Cd2SSe (P-4m2) by DFT (PBEsol) => lattice parameter a 4.215 angstrom, c-axis length 5.960 angstrom
Br$_{12}$LiNaNb$_2$ (#7) by PBE+D3(BJ) => lattice parameter a 6.552 angstrom, lattice constant b 7.103 angstrom, c-axis length 19.75 angstrom, ρ 4.244 g/cm³, mean nearest-neighbour distance 2.551 angstrom, β (conventional cell) 90.88 °
AsIn$_2$P (#115), neutral In on the P site, 32-atom host supercell, chemical potentials taken from the elemental phases by DFT (r2SCAN) (remark: doubtful: it includes the strain energy of another functional's geometry) => formation enthalpy 2.59 eV
Ge$_2$Si$_3$ (#2), In-for-Ge substitution (next to 2 Ge and 2 Si), 1 in every 16 substituted by DFT (PBE) (remark: doubtful) => substitution energy E$_{sub}$ 0.89 eV
rock-salt SnSe (Fm-3m), (110) surface, 4.2 Å film by DFT (PBE) => IP 4.76 eV; vs experimental value: SnSe (orthorhombic (GeS-type, Pnma)): ionisation energy 4.92 eV ((100) face, XPS secondary cut-off)
BiSbI6 (R3), sheet, 2 layers by PBE+D3(BJ) => IP 6.13 eV
MgZnF4 (I41md) by DFT (LDA) => average volume per atom 11.0 Å³ per atom
TiMo (Cmmm), neutral Mo vacancy, 32-atom cell, Mo-rich by DFT (r2SCAN) (remark: doubtful: it includes the strain energy of another functional's geometry) => formation enthalpy 2.56 eV
TiSiO4 (I-4m2) by PW91 (remark: doubtful) => hole effective mass m$_h$* harmonically averaged over directions 4.746 m_0
HfO$_8$Sn$_3$ (#47), vanadium-for-Sn substitution (site 2 of 3), 1 in every 6 substituted by mBJ => theoretical largest energy gap near the Fermi level 2.384 eV, theoretical ε(lowest unoccupied) − ε(highest occupied) 2.384 eV
In$_2$NP (#26) by DFT (PBE) => lattice parameter a 3.881 angstrom, lattice constant b 6.743 angstrom, c-axis length 6.345 angstrom, ρ 5.492 g/cm³, mean nearest-neighbour distance 2.298 angstrom, mean bond length at the In site for 2-fold coordination 2.229 angstrom
Ge3Si3N8 (Cc), neutral N vacancy (site 8 of 8), 28-atom cell by WC (remark: doubtful) => theoretical largest energy gap near the Fermi level 0.755 eV
(010)-oriented MgP$_2$Si surface (#33), 8.1 Å thick film by DFT (PBEsol) => IP 5.61 eV
(100)-oriented Pb$_2$SSe surface (#31), 6.4 Å thick film by DFT (PBEsol) => mean nearest-neighbour distance 2.693 angstrom, slab thickness between the outermost nuclei 4.166 angstrom, minimum interatomic distance 2.513 angstrom
(11$\bar{2}$0)-oriented AsBeNa surface (#194), 5.7 Å thick film by DFT (PBEsol) => IP 4.53 eV
HfZr2TiO8 (I-4), Y substituting for Zr (4-fold site), 1 in 8 by DFT (PBEsol) => theoretical largest energy gap near the Fermi level 3.392 eV, theoretical ε(lowest unoccupied) − ε(highest occupied) 0.000 eV
Na$_3$SbSe$_3$ (#198), neutral Se on the Sb site, calculated in a cell of 28 atoms by DFT (PBE) => theoretical largest energy gap near the Fermi level 0.686 eV, theoretical ε(lowest unoccupied) − ε(highest occupied) 0.159 eV
Co4Pd3, (100) film, about 10 Å thick ({211} on the underlying cubic axes), with Ir for the outermost Pd by DFT (PBEsol) => work function φ 5.26 eV
SrZrO3 (Pnma), (001) surface, 5.8 Å film by DFT (r2SCAN) => mean nearest-neighbour distance 2.089 angstrom, slab thickness between the outermost nuclei 4.750 angstrom, minimum interatomic distance 1.938 angstrom
CuBi (P63/mmc), Sb substituting for Bi, 1 in 16 by DFT (PBE) (remark: doubtful: the average over energy may be far from the value at the Fermi level itself, and can even change the other way) => density of states within about 0.4 eV of the Fermi energy 0.404 states/eV per atom
(010)-oriented S$_2$SeZn$_3$ surface (#44), 17.3 Å thick film by PBEsol+D3(BJ) => IP 5.76 eV
Al$_3$AsGa$_2$Sb$_4$ (#160) by PBEsol+D3 => hole effective mass m$_h$* harmonically averaged over directions 0.114 m_0
CN$_2$Ti$_3$ (#164) by DFT (PBE) (remark: doubtful: the average over energy may be far from the value at the Fermi level itself, and can even change the other way) => density of states within about 0.2 eV of the Fermi energy 0.370 states/eV per atom
(010)-oriented AsGa$_3$P$_2$ surface (#44), 11.7 Å thick film by HSE06@PBE => theoretical band gap 1.53 eV